Simulation summary

Within DFT (r2SCAN), TaHgPbSb in P4/nmm is found to have a mean atomic volume of 27.4 Å³ per atom.

Within r2SCAN+rVV10, orthorhombic CdNO3Cl in Pna21, #33 is found to have a mean atomic volume of 15.8 Å³ per atom.

LiSr2CuH6 in Pm-3m was studied in r2SCAN+rVV10, where its mean atomic volume equals 10.6 Å³ per atom.

Within DFT-PBEsol, rhombohedral HgSc2C in R-3m, #166 is found to have a mean atomic volume of 17.5 Å³ per atom.

trigonal NbSnS4 in P-3m1, #164 was studied in DFT (r2SCAN), where its mean atomic volume equals 22.5 Å³ per atom.

tetragonal Ba2K4As2O in I4/mmm, #139 was studied in r2SCAN+rVV10, where its mean atomic volume equals 29.1 Å³ per atom.

KLaHf2O6 in Cm was studied in DFT (r2SCAN), where its mean atomic volume equals 13.7 Å³ per atom.

Tc3Ge7 in Cmcm (no spin) was studied in DFT (r2SCAN), where its mean atomic volume equals 16.0 Å³ per atom.

Within DFT (r2SCAN), orthorhombic AlGeF7 in Imma, #74 is found to have a mean atomic volume of 12.6 Å³ per atom.

Within r2SCAN+rVV10, orthorhombic HgICl in I212121, #24 is found to have a mean atomic volume of 34.2 Å³ per atom.

orthorhombic Be3AuSc3Si2 in Cmcm, #63 was studied in DFT (r2SCAN), where its mean atomic volume equals 15.3 Å³ per atom.

tetragonal Pt2RaP in P4/nmm, #129 was studied in r2SCAN+rVV10, where its mean atomic volume equals 23.5 Å³ per atom.

As measured, Zr2Te4O11Cl2 (P-1) has a volume of 16.95 Å³/atom (100 K, diffraction). Within r2SCAN+rVV10, triclinic Zr2Te4O11Cl2 in P-1, #2 is found to have a mean atomic volume of 16.8 Å³ per atom.

Measurements on Pt3Ca2O8 (R-3m) find a volume of 13.13 Å³/atom (diffraction). Within DFT (r2SCAN), rhombohedral Pt3Ca2O8 in R-3m, #166 is found to have a mean atomic volume of 13.2 Å³ per atom.

tetragonal InLiBr4 in I-4, #82 was studied in r2SCAN+rVV10, where its mean atomic volume equals 31.1 Å³ per atom.

Within DFT (r2SCAN), monoclinic LiAlTe2O6 in P21, #4 is found to have a mean atomic volume of 13.1 Å³ per atom.

Measurements on Pt2LuSi2 (I4/mmm) find a volume of 16.67 Å³/atom (diffraction). Within DFT (r2SCAN), tetragonal Pt2LuSi2 in I4/mmm, #139 is found to have a mean atomic volume of 16.7 Å³ per atom.

YInSb2O8 in P2/c was studied in hybrid DFT (HSE06), where its mean atomic volume equals 12.3 Å³ per atom.

cubic ZrB6 in Pm-3m, #221 was studied in DFT (r2SCAN), where its mean atomic volume equals 9.4 Å³ per atom.

tetragonal OsTh2C2 in I4/mmm, #139 was studied in vdW-DF3-opt2, where its mean atomic volume equals 18.1 Å³ per atom.

Within DFT (r2SCAN), Ca3Hg2 in P4/mbm is found to have a mean atomic volume of 30.2 Å³ per atom.

When NaNbO3 (R3c) is measured, the volume is 11.93 Å³/atom (84 K, diffraction). NaNbO3 in R3c was studied in DFT (r2SCAN), where its mean atomic volume equals 12.0 Å³ per atom.

tetragonal PtK2H4 in P42/mnm, #136 was studied in r2SCAN+rVV10, where its mean atomic volume equals 17.5 Å³ per atom.

Within DFT (r2SCAN), tetragonal Co4ScYSi2B2 in P4/mmm, #123 is found to have a mean atomic volume of 12.6 Å³ per atom.